{"formula": "β-BeO", "xc": "r²SCAN+D3(BJ)", "remark": "without LO-TO splitting", "maximum zone-center phonon frequency (no LO-TO splitting) [1/cm]": 1003, "experiment": "BeO (bromellite, P63mc): highest zone-centre phonon 1097 cm⁻¹ (Raman)"}
{"formula": "Li₂KAs", "sg": "Pmmn", "xc": "rVV10", "ΔEf [eV/atom]": -0.63}
{"formula": "Heusler Co₂FeGe", "case": "+0.8% strain applied along the [111] axis", "xc": "DFT-PBEsol", "minimum optical phonon frequency ω_min at the Γ point (imaginary modes negative) [1/cm]": 204.9}
{"formula": "La3AlO", "sg": "Pm-3m", "case": "+3.38% shear strain between [110] and [001]", "xc": "r²SCAN+D3(BJ)", "mean density of states in a window of roughly ±0.2 eV centred on EF [states/eV per atom]": 0.585, "ΔE vs. the undeformed cell [meV per atom]": 3.163, "tangential stress [GPa]": 1.231}
{"formula": "ThNF", "sg": "R3̄m", "xc": "optPBE-vdW", "minimum optical phonon frequency ω_min at the Γ point (imaginary modes negative) [1/cm]": 96.18}
{"formula": "MoSSe", "sg": "Cm", "case": "under biaxial strain of +2.25% in the (100) plane", "xc": "CHGNet 0.3.0+D3(BJ) (machine-learned potential)", "ΔE vs. the undeformed cell [meV per atom]": 13.17, "half-trace of the in-plane stress tensor (compression negative) [GPa]": 4.662}
{"formula": "Ir₂SrAs₂", "sg": "I4/mmm", "xc": "AM05", "V/N [Å3/atom]": 19.7}
{"formula": "InGaPSb", "sg": "P21/m", "case": "on the lattice of InAlPSb", "xc": "PET-OMat-S (machine-learned potential)", "minimum optical phonon frequency ω_min at the Γ point (imaginary modes negative) [1/cm]": 20.10}
{"formula": "SnAu₂Sc", "sg": "P4/mmm", "xc": "DFT-r2SCAN", "mean density of states in a window of roughly ±0.2 eV centred on EF [states/eV per atom]": 0.511, "average Fermi velocity [10⁵ m/s]": 7.015, "ħω_p (directional average) [eV]": 6.363, "unscreened plasma energy in the basal plane [eV]": 5.352, "c-axis Drude plasma frequency [eV]": 8.011, "ρ × λ (directional average) [10⁻¹⁶ Ω m²]": 9.757}
{"formula": "NiCuAl2", "sg": "Cm", "xc": "DFT-HSE06", "computed energy band gap [eV]": 0.00}
{"formula": "FeF₄", "sg": "Cmmm", "case": "-0.75% strain applied along the [100] axis", "xc": "DFT (LDA)", "remark": "not the ground state", "largest on-site spin moment [μ_B]": 3.083}
{"formula": "CdS", "sg": "R3m", "case": "+1.5% biaxial strain in the (0001) plane", "xc": "mBJ", "computed energy band gap [eV]": 2.61, "experiment": "unstrained CdS (phase not stated): band gap 2.42 eV (direct, bulk)"}
{"formula": "ScTiAg8", "sg": "P4/m", "xc": "MACE-MPA-0 (machine-learned potential)", "V/N [Å3/atom]": 18.0}
{"formula": "IrNbTa₂", "sg": "Ama2", "xc": "DFT-HSE06", "ΔEf [eV/atom]": -0.60}
{"formula": "CdSe", "sg": "Fm-3m", "xc": "r²SCAN+D3(BJ)", "V/N [Å3/atom]": 22.6, "experiment": "CdSe (P63mc): volume 28.05 Å³/atom (diffraction)"}
{"formula": "In₂ZnZr", "sg": "P4/mmm", "case": "at a pressure of 1.5 GPa", "xc": "SevenNet-0 (machine-learned potential)", "minimum optical phonon frequency ω_min at the Γ point (imaginary modes negative) [1/cm]": 88.29}
{"formula": "TiZnF₆", "sg": "Fm3̄m", "xc": "MS1", "V/N [Å3/atom]": 14.9}
{"formula": "ilmenite-type NbLiO₃", "sg": "R3̄", "xc": "DFT-r2SCAN", "ε(0)": 21.6, "experiment": "NbLiO3 (R3c): static permittivity 28 (single crystal, 298 K, component along modulating field)"}
{"formula": "WSnO₅", "sg": "Amm2", "xc": "DFT-HSE06", "remark": "doubtful", "me* [m0]": 0.30}
{"formula": "wurtzite BP", "sg": "P6₃mc", "case": "under biaxial strain of +2.25% in the (112̄0) plane", "xc": "DFT-HSE06", "V/N [Å3/atom]": 12.1, "experiment": "unstrained BP (F-43m): volume 11.68 Å³/atom (diffraction)"}
{"formula": "ZrS", "sg": "P4/nmm", "xc": "HSE12s", "mean density of states in a window of roughly ±0.2 eV centred on EF [states/eV per atom]": 0.569}
{"formula": "chalcopyrite AlLiTe₂", "xc": "DFT-HSE06", "V/N [Å3/atom]": 30.0}
{"formula": "AlIn₇P₈", "sg": "R3m", "xc": "DFT-PBEsol", "remark": "without LO-TO splitting", "maximum zone-center phonon frequency (no LO-TO splitting) [1/cm]": 433}
{"formula": "CsCl-type FeSi", "xc": "DFT-PBEsol", "ν (Hill average)": 0.294, "longitudinal sound speed in the polycrystalline material [km s⁻¹]": 7.896, "polycrystalline shear wave velocity [km s⁻¹]": 4.263, "Debye temperature from elastic constants [K]": 653.0, "experiment": "FeSi (P213): Debye temperature 690 K (from elastic constants, ultrasonic elastic constants)"}
{"formula": "Sn₄S₅", "sg": "I4/m", "case": "under biaxial strain of +2.4% in the (110) plane", "xc": "HSEsol", "remark": "doubtful: the cells may differ in a second way, such as a distortion that only some of them made, so their differences needn't come from the stated change", "V/N [Å3/atom]": 24.5}
{"formula": "SnHgS2", "sg": "R3m", "xc": "DFT-PBEsol", "bulk elastic modulus [GPa]": 42}
{"formula": "Si₃C₂Ge", "sg": "I4̄m2", "case": "under biaxial strain of -1.5% in the (100) plane", "xc": "DFT-HSE06", "mean density of states in a window of roughly ±0.2 eV centred on EF [states/eV per atom]": 0.123, "ΔE vs. the undeformed cell [meV per atom]": 2.231, "half-trace of the in-plane stress tensor (compression negative) [GPa]": -3.444}
{"formula": "InNaRb₂Cl₄", "sg": "P2/m", "xc": "evGW0@r²SCAN", "computed energy band gap [eV]": 5.43}
{"formula": "V2S3Se", "sg": "Pm", "xc": "r²SCAN+rVV10", "V/N [Å3/atom]": 18.3}
{"formula": "TiZn3", "sg": "P63/mmc", "xc": "TPSS", "V/N [Å3/atom]": 14.2, "experiment": "TiZn3 (Pm-3m): volume 15.20 Å³/atom (diffraction)"}
{"formula": "FeNi5Ga2", "sg": "I4/mmm", "xc": "DFT-PBEsol", "remark": "doubtful: the cell and its end members may not have kept one structure", "Fe₃Ga–Ni₃Ga mixing energy (Pm3̄m endmembers as reference) [meV per atom]": 27.23}
{"formula": "TaNbSiGe", "sg": "Pmm2", "xc": "DFT-HSE06", "polycrystalline shear wave velocity [km s⁻¹]": 2.662, "Debye temperature from elastic constants [K]": 351.0}